First-principles data

cristobalite-type BAsO4 (space group I-4), +1.2% biaxial strain in the (110) plane
functional: evGW0@r²SCAN
theoretical band gap: 8.3 eV

SbTaO4 (space group Pnc2, #30)
functional: LDA
theoretical band gap: 2.9 eV
observed: SbTaO4 (phase not stated): band gap = 3.7 eV (powder)

Li4RaSb2 (space group R-3m, #166), -0.5% biaxial strain in the (0001) plane
functional: GGA-PBEsol
theoretical band gap: 0.4 eV

B2 TiCo (space group Pm-3m, #221)
functional: LDA
theoretical band gap: 0.0 eV
observed: band gap = 0 eV (a metal, no gap)

CH4 (space group C2/c, #15)
functional: r²SCAN+D3(BJ)
theoretical band gap: 8.4 eV

SiC (space group Cmmm, #65), at 8 GPa
functional: rev-vdW-DF2
theoretical band gap: 0.0 eV
observed: SiC (4H, P63mc) at ambient pressure: band gap = 3.2 eV (scanning tunnelling spectroscopy)

Ca2AlSn3Ge4 (space group Cm, #8)
functional: GGA-PBEsol
theoretical band gap: 0.0 eV

Ta3Mn2Fe (space group P4/mmm, #123), on the lattice of V3Mn2Fe
functional: optB88-vdW+SOC
theoretical band gap: 0.0 eV

ordered Zr1.5Ti0.5PS2 (space group Pm, #6)
functional: rev-vdW-DF2
theoretical band gap: 0.0 eV

MgCd4S2Se3 (space group R3m)
functional: HISS+SOC
theoretical band gap: 2.1 eV

In3AuBi4 (space group I-42m, #121)
functional: MS-PBEl
theoretical band gap: 0.0 eV

Ba2V3O9 (space group P2_1, #4), +1% biaxial strain in the (001) plane
functional: PBEsol+DMFT
theoretical band gap: 0.9 eV